According to r2SCAN, TaZnGe2 [P4/nmm] has a density ρ of 10.13 g/cm^3, an average nearest-neighbor distance ⟨dNN⟩ of 2.644 Å, an a-axis lattice constant of 3.674 Å, a cell parameter along the c axis of 9.513 Å and an average nearest-neighbor distance at the 8-coordinate Zn site of 2.627 Å.
As measured, Ga2O3 (corundum, R-3c) has a density of 6.44 g/cm³ (calculated from unit cell). At the r2SCAN level, gallium sesquioxide [Pnnm] shows a density ρ of 4.315 g/cm^3, an average nearest-neighbor distance ⟨dNN⟩ of 1.797 Å, an a-axis lattice constant of 4.631 Å, a lattice parameter b of 9.966 Å, a cell parameter along the c axis of 3.126 Å and an average nearest-neighbor distance at the 4-coordinate Ga site of 1.846 Å.
At the r2SCAN level, O3 Sb2 Zr3 [Cmcm] shows a density ρ of 5.381 g/cm^3, an average nearest-neighbor distance ⟨dNN⟩ of 2.209 Å, an a-axis lattice constant of 5.805 Å, a lattice parameter b of 11.20 Å, a cell parameter along the c axis of 10.73 Å and an average nearest-neighbor distance at the 4-coordinate Sb site of 2.937 Å.
According to r2SCAN, the Ba-Sr-Cd-In compound BaSr3Cd4In4 [Pm] has a density ρ of 6.007 g/cm^3, an average nearest-neighbor distance ⟨dNN⟩ of 3.115 Å, an a-axis lattice constant of 8.215 Å, a lattice parameter b of 5.082 Å, a cell parameter along the c axis of 8.669 Å and a conventional-cell β of 90.69 degrees.
In experiments on CdO2 (Pa-3), a = 5.313 Å (cubic). According to r2SCAN, pyrite-type cadmium peroxide has a density ρ of 6.331 g/cm^3, an average nearest-neighbor distance ⟨dNN⟩ of 1.770 Å, an a-axis lattice constant of 5.331 Å and an average nearest-neighbor distance at the 6-coordinate Cd site of 2.315 Å.
According to r2SCAN, bismuth aluminum sulfide (BiAlS3) [P21/m] has a density ρ of 4.659 g/cm^3, an average nearest-neighbor distance ⟨dNN⟩ of 2.471 Å, an a-axis lattice constant of 6.023 Å, a lattice parameter b of 3.656 Å, a cell parameter along the c axis of 10.99 Å and a conventional-cell β of 102.0 degrees.
At the r2SCAN+rVV10 level, Ge2SSe2Te [P3m1] shows a density ρ of 5.509 g/cm^3, an average nearest-neighbor distance ⟨dNN⟩ of 2.566 Å, an a-axis lattice constant of 3.573 Å, a cell parameter along the c axis of 12.62 Å and an average nearest-neighbor distance at the 6-coordinate Ge site of 2.600 Å.
According to r2SCAN, As3 B4 Sb1 [P-43m] has a density ρ of 5.470 g/cm^3, an average nearest-neighbor distance ⟨dNN⟩ of 2.113 Å, an a-axis lattice constant of 4.909 Å, a mean separation ⟨d⟩ between arsenic and its 4 closest neighbors of 2.100 Å and a mean separation ⟨d⟩ between antimony and its 4 closest neighbors of 2.209 Å.
According to r2SCAN, sodium indium selenide (NaInSe2) [C2] has a density ρ of 4.639 g/cm^3, an average nearest-neighbor distance ⟨dNN⟩ of 2.694 Å, an a-axis lattice constant of 6.601 Å, a lattice parameter b of 4.667 Å, a cell parameter along the c axis of 7.021 Å and a conventional-cell β of 101.8 degrees.
According to PBEsol, the Co-Au-Ag compound CoAuAg2 [R3m] has a density ρ of 12.76 g/cm^3, an average nearest-neighbor distance ⟨dNN⟩ of 2.697 Å, an a-axis lattice constant of 2.796 Å, a cell parameter along the c axis of 27.19 Å and an average nearest-neighbor distance at the 12-coordinate Co site of 2.732 Å.
According to r2SCAN, rubidium aluminum bromide (RbAlBr6) [P1] has a density ρ of 3.120 g/cm^3, an average nearest-neighbor distance ⟨dNN⟩ of 2.491 Å, an a-axis lattice constant of 6.395 Å, a lattice parameter b of 6.843 Å, a cell parameter along the c axis of 7.439 Å and an average nearest-neighbor distance at the 4-coordinate Al site of 2.314 Å.
At the HSE06 level, Ag2 Mn1 S3 Se1 Si1 [Cm] shows a density ρ of 4.358 g/cm^3, an average nearest-neighbor distance ⟨dNN⟩ of 2.300 Å, an a-axis lattice constant of 7.881 Å, a lattice parameter b of 7.766 Å, a cell parameter along the c axis of 7.081 Å and a conventional-cell β of 123.6 degrees.
At the r2SCAN level, lutetium orthoniobate [P2/c] shows a density ρ of 7.798 g/cm^3, an a-axis lattice constant of 5.050 Å, a lattice parameter b of 5.358 Å, a cell parameter along the c axis of 5.246 Å, a conventional-cell β of 95.29 degrees and a mean separation ⟨d⟩ between niobium and its 6 closest neighbors of 2.034 Å.
At the PBEsol level, the Ag-Au-Sn compound AgAu4Sn [F-43m] shows a density ρ of 14.64 g/cm^3, an average nearest-neighbor distance ⟨dNN⟩ of 2.883 Å, an a-axis lattice constant of 7.722 Å and an average nearest-neighbor distance at the 6-coordinate Au site of 2.730 Å.
At the PBEsol level, lithium calcium arsenide (LiCaAs) [P-6m2] shows a density ρ of 3.218 g/cm^3, an average nearest-neighbor distance ⟨dNN⟩ of 2.690 Å, an a-axis lattice constant of 4.239 Å, a cell parameter along the c axis of 4.043 Å and an average nearest-neighbor distance at the 12-coordinate Ca site of 3.174 Å.
According to r2SCAN, platinum boride (Pt2B) [P63/mmc] has a density ρ of 17.35 g/cm^3, an average nearest-neighbor distance ⟨dNN⟩ of 2.184 Å, an a-axis lattice constant of 2.931 Å, a cell parameter along the c axis of 10.32 Å and a shortest interatomic distance involving Pt of 2.184 Å.
According to r2SCAN, cesium aluminum gallium fluoride (Cs2AlGaF8) [I4/mmm] has a density ρ of 4.574 g/cm^3, an average nearest-neighbor distance ⟨dNN⟩ of 2.019 Å, an a-axis lattice constant of 5.374 Å, a cell parameter along the c axis of 12.93 Å, a mean separation ⟨d⟩ between aluminum and its 6 closest neighbors of 1.823 Å and a mean separation ⟨d⟩ between gallium and its 6 closest neighbors of 1.904 Å.
As measured, GaSe (P63/mmc) has a density of 5.03 g/cm³ (hexagonal) and a = 3.76, c = 15.94 Å (X-ray diffraction). At the r2SCAN+D3(BJ) level, beta-gallium monoselenide shows a density ρ of 5.038 g/cm^3, an average nearest-neighbor distance ⟨dNN⟩ of 2.443 Å, an a-axis lattice constant of 3.757 Å, a cell parameter along the c axis of 16.04 Å and an average nearest-neighbor distance at the 3-coordinate Se site of 2.456 Å.
According to PBEsol, the Mo-Ir compound Mo2Ir [P-6m2] has a density ρ of 14.28 g/cm^3, an average nearest-neighbor distance ⟨dNN⟩ of 2.727 Å, an a-axis lattice constant of 2.748 Å, a cell parameter along the c axis of 13.67 Å and an average nearest-neighbor distance at the 12-coordinate Mo site of 2.775 Å.
According to PBEsol, calcium yttrium carbide (CaYC4) [Cmmm] has a density ρ of 3.486 g/cm^3, an average nearest-neighbor distance ⟨dNN⟩ of 1.676 Å, an a-axis lattice constant of 5.213 Å, a lattice parameter b of 6.214 Å, a cell parameter along the c axis of 5.207 Å and an average nearest-neighbor distance at the 10-coordinate Ca site of 2.640 Å.
According to r2SCAN, the Sr-Au-Ga-Sn compound SrAu2GaSn [I-4m2] has a density ρ of 9.474 g/cm^3, an average nearest-neighbor distance ⟨dNN⟩ of 2.870 Å, an a-axis lattice constant of 4.474 Å, a cell parameter along the c axis of 11.73 Å and an average nearest-neighbor distance at the 4-coordinate Ga site of 2.725 Å.
At the r2SCAN level, gallium bismuth sulfide (GaBiS4) [Cmmm] shows a density ρ of 4.885 g/cm^3, an average nearest-neighbor distance ⟨dNN⟩ of 2.480 Å, an a-axis lattice constant of 8.368 Å, a lattice parameter b of 8.493 Å, a cell parameter along the c axis of 3.893 Å and an average nearest-neighbor distance at the 3-coordinate S site of 2.558 Å.
At the r2SCAN level, InAl2P3 [I-4m2] shows a density ρ of 3.280 g/cm^3, an average nearest-neighbor distance ⟨dNN⟩ of 2.404 Å, an a-axis lattice constant of 3.966 Å, a cell parameter along the c axis of 16.85 Å and an average nearest-neighbor distance at the 4-coordinate P site of 2.431 Å.
At the r2SCAN+rVV10 level, lead zinc selenide (PbZnSe2) [R3m] shows a density ρ of 6.675 g/cm^3, an average nearest-neighbor distance ⟨dNN⟩ of 2.563 Å, an a-axis lattice constant of 4.040 Å, a cell parameter along the c axis of 22.73 Å and an average nearest-neighbor distance at the 3-coordinate Zn site of 2.472 Å.